Ge23O44(AsO4) [C2]; r2SCANh; cell volume per atom: 14 Å³ per atom
InLiMg6O8 [P4/mmm]; DFT (r2SCAN); cell volume per atom: 10 Å³ per atom
AuBaNSr [Cmcm]; DFT (r2SCAN); cell volume per atom: 25 Å³ per atom
O4TiV2 [Cmmm]; r2SCAN+rVV10; cell volume per atom: 11 Å³ per atom
LiPr3Rh3 [Cmcm]; DFT (r2SCAN); cell volume per atom: 22 Å³ per atom
Sc5TiN6 [C2/m]; r2SCANh; cell volume per atom: 11 Å³ per atom
CaN2Zr [R-3m]; DFT (r2SCAN); cell volume per atom: 13 Å³ per atom
orthorhombic SBT [Cmc21]; DFT (r2SCAN); cell volume per atom: 14 Å³ per atom; vs lab value: volume 14.20 Å³/atom (diffraction)
Cu2MgGeTe4 [I-42m]; hybrid DFT (HSE06); cell volume per atom: 29 Å³ per atom
Sr2ZnO3 [C2/c]; hybrid DFT (HSE06); cell volume per atom: 15 Å³ per atom
rutile MgF2 [P42/mnm], no spin; DFT (r2SCAN); cell volume per atom: 11 Å³ per atom; vs lab value: MgF2 (P42/mnm): volume 10.73 Å³/atom (diffraction)
Ga4Hf5 [Pnma]; DFT (r2SCAN); cell volume per atom: 19 Å³ per atom
Rh2SnY [I4/mmm]; DFT (r2SCAN); cell volume per atom: 18 Å³ per atom
Bi12NiO20 [I23]; DFT (r2SCAN); cell volume per atom: 16 Å³ per atom
Pd4Sb3Te5 [R3]; r2SCAN+rVV10; cell volume per atom: 24 Å³ per atom
CuMg3Pd [Cmcm]; DFT (PBEsol); cell volume per atom: 17 Å³ per atom
Cu15La16MnSb32 [I-42m]; DFT (PBEsol); cell volume per atom: 24 Å³ per atom
AgAuSe4 [P21/m]; DFT (r2SCAN); cell volume per atom: 24 Å³ per atom
CuZn3InS5 [P1]; DFT (r2SCAN); cell volume per atom: 20 Å³ per atom
GeSe3 [P21/m]; r2SCAN+rVV10; cell volume per atom: 25 Å³ per atom
MgNi3C [Pm-3m]; DFT (PBEsol); cell volume per atom: 11 Å³ per atom
USnTe4 [Imm2]; r2SCAN+rVV10; cell volume per atom: 34 Å³ per atom
AgCa2In [Pmma]; DFT (r2SCAN); cell volume per atom: 27 Å³ per atom
B3Hf2 [Cmcm]; DFT (LDA); cell volume per atom: 11 Å³ per atom
MoTa [Cmmm]; r2SCAN+rVV10; cell volume per atom: 17 Å³ per atom
Al9La3Li2 [Immm]; DFT (r2SCAN); cell volume per atom: 21 Å³ per atom
PbSc3Te2 [Immm]; r2SCAN+rVV10; cell volume per atom: 26 Å³ per atom
C2TaZr2 [C2/c]; DFT (r2SCAN); cell volume per atom: 15 Å³ per atom
As2In3NaSe2 [P-4m2]; r2SCAN+rVV10; cell volume per atom: 29 Å³ per atom
BiBr6Dy [R3]; r2SCAN+rVV10; cell volume per atom: 35 Å³ per atom
As7Mn6Ni16 [Fm-3m]; DFT (r2SCAN); cell volume per atom: 12 Å³ per atom; vs lab value: volume 12.77 Å³/atom (diffraction)
FeS6Ta2 [C2/m]; r2SCAN+rVV10; cell volume per atom: 20 Å³ per atom